Compound; Symmetry; Case; Functional; Remark; Average volume per atom [Å³ per atom]; expt.
NiAs-type BaO; P6₃/mmc; ε_biax = +2% in the (10-10) plane; GGA-PBEsol; -; 20.3; -
VP₂; C2/m; -; HSE06; -; 13.2; -
W₃Te₄; P6₃/m; -; r²SCAN; -; 24.5; -
TaWInC; P-6m2; -; r²SCAN+SOC; -; 15.1; -
MgHgZnS₃; Imm2; -; PET-OMAD-S (machine-learned potential); -; 22.2; -
α-PbO₂; -; -; r²SCAN; -; 13.7; volume 13.49 Å³/atom (diffraction)
MgPb₄Se₅; R3m; -; B3LYP+SOC; -; 38.1; -
NbMo₃; Immm; -; r²SCAN+SOC; -; 16.2; -
MoMn₂Al; Fm-3m; -; MS2; doubtful; 14.0; -
MoOBr₂Cl₂; P1; -; SevenNet-0+D3(BJ) (machine-learned potential); doubtful; 23.4; -
AlSe; C2/m; -; r²SCAN+D3(BJ); -; 26.2; -
Pt₉Cd₂In; P-3m1; -; MS-PBEl; -; 15.8; -